ordered Hf0.5Ti0.5VO4 (Cm), +1.2% biaxial strain parallel to (010) | PET-OMat-S (machine-learned potential) | strain energy: 3.389 meV atom⁻¹ | avg. in-plane stress (+ = tension): 3.515 GPa
Mg2ZnO3 (Immm) | DFT (PBE) (remark: doubtful) | harmonic average of the effective mass of holes over crystal directions: 2.332 m_e
Rb2CdF2Cl2 (P4/mmm) | DFT-LDA (remark: doubtful: it includes the strain energy of another functional's geometry) | formation enthalpy: -2.22 eV/atom
WSeTe, sheet | r2SCAN meta-GGA | computed electronic band gap: 1.43 eV
ordered Cd0.5Mg0.5Te (P3m1) | DFT (PBEsol) (remark: without LO-TO splitting) | ω_max(Γ): 246 1/cm
ordered Sn0.2Si0.8C (I-4m2), -1.5% biaxial strain parallel to (001) | DFT (PBE) (remark: without LO-TO splitting) | ω_max(Γ): 885 1/cm
TaPt2S6 (C2/m) | optB88-vdW | mean atomic volume: 19.6 Å³ per atom
PtCu3Al8 (C222), -3% biaxial strain parallel to (100) | EAM (force field) | strain energy: 8.582 meV atom⁻¹ | avg. in-plane stress (+ = tension): -2.769 GPa
MnCd (Pm-3m) | DFT-LDA | N(E) within ~0.4 eV of E_F: 0.716 states/eV per atom | maximum spin magnetic moment on a single atom: 3.201 μB
Lu2FeCoC2 (Pmmm), +1.2% biaxial strain parallel to (100) | DFT (PBEsol) | net magnetic moment μ: 0.26 μ_B/atom
tetragonal lead titanate | DFT (PBEsol) | elastic tensor component C44: 56.54 GPa | Poisson's ratio (Voigt–Reuss–Hill average): 0.258 | longitudinal wave velocity of the polycrystalline aggregate: 4.236 km/s | transverse sound velocity v_t of the polycrystalline aggregate: 2.418 km/s | elastic Debye temperature θ_D: 343.9 K; vs experimental value: C44 = 69 GPa (tetragonal), Poisson's ratio = 0.2 (perovskite, ceramic, approximate), Debye temperature = 337 K (polycrystal, calorimetric, specific heat)
CsTiTeSe (Pmm2) | optB88-vdW | computed electronic band gap: 0.00 eV
WNbS3Te (P3m1), +2.4% biaxial strain in the (0001) plane | PBE+D3(BJ) | computed electronic band gap: 0.00 eV
Zr3SiO8 (Immm) | DFT (PBEsol) | average electron effective mass: 1.14 m_e
NiZn5O6 (P3m1), -1% biaxial strain parallel to (0001) | rigid-ion Morse (force field) | strain energy: 1.398 meV atom⁻¹ | avg. in-plane stress (+ = tension): -1.948 GPa
rhombohedral perovskite BiAlO3, uniaxially strained by +2.4% along [0001] | HSEsol | computed direct band gap: 4.255 eV
Cs2AuO4 (I4/mmm) | DFT (PBE) | formation enthalpy: -0.47 eV/atom
Sc5AlN6 (C2/m) | DFT (PBE) | mean atomic volume: 11.0 Å³ per atom
CoIrNi2Ge4 (Pm) | MACE-MPA-0 (machine-learned potential) (remark: without LO-TO splitting) | ω_max(Γ): 253 1/cm
CaPbHf2O6 (P4/mmm) | DFT (PBEsol) (remark: without LO-TO splitting) | ω_max(Γ): 816 1/cm
TlGaSeTe (Fmmm) | HSE06@PBE (remark: doubtful: the k-points may have missed a band edge, or a crossing of bands) | computed electronic band gap: 0.64 eV
Hg2ZnS2Se (Imm2) | PET-OMat-S (machine-learned potential) | Voigt–Reuss–Hill shear modulus: 19.90 GPa | Young's modulus E in the Hill approximation: 52.86 GPa
WRu (P4/mmm) | r2SCAN+rVV10 | mean atomic volume: 14.7 Å³ per atom
HfWTi2O8 (Pmmm) | DFT (PBE) | formation enthalpy: -2.81 eV/atom
CsSnI2Br perovskite (P4/mmm) | DFT (PBEsol) | mean atomic volume: 44.0 Å³ per atom
ordered W0.5Mo0.5S2, nanosheet, strained +0.75% along both in-plane axes | DFT (PBE) | electron affinity χ: 4.20 eV
ordered Ba0.5Sr0.5ZrO3 (R3m) | MACE-MPA-0 (machine-learned potential) (remark: without LO-TO splitting) | ω_max(Γ): 777 1/cm
Mn2AlSn2 (Cmce) | DFT (PBE) | formation enthalpy: -0.04 eV/atom
Zn2Sc2S5 (P-3m1) | vdW-DF-C09 | elastic tensor component C13: 26.79 GPa | elastic tensor component C33: 83.73 GPa | elastic tensor component C44: 22.66 GPa | Poisson's ratio (Voigt–Reuss–Hill average): 0.256
RuCrCN (P63mc), at a pressure of 2.5 GPa | r2SCAN meta-GGA | volume change: -0.881 %
monoclinic tungsten diphosphide | AM05 | N(E) within ~0.2 eV of E_F: 0.286 states/eV per atom
HfVAsP (Imm2) | DFT (PBE) | N(E) within ~0.2 eV of E_F: 0.632 states/eV per atom | mean magnitude of the group velocity on the Fermi surface: 2.038 10⁵ m/s | spin polarisation of the electronic states near the Fermi level: -22.51 % | maximum spin magnetic moment on a single atom: 0.550 μB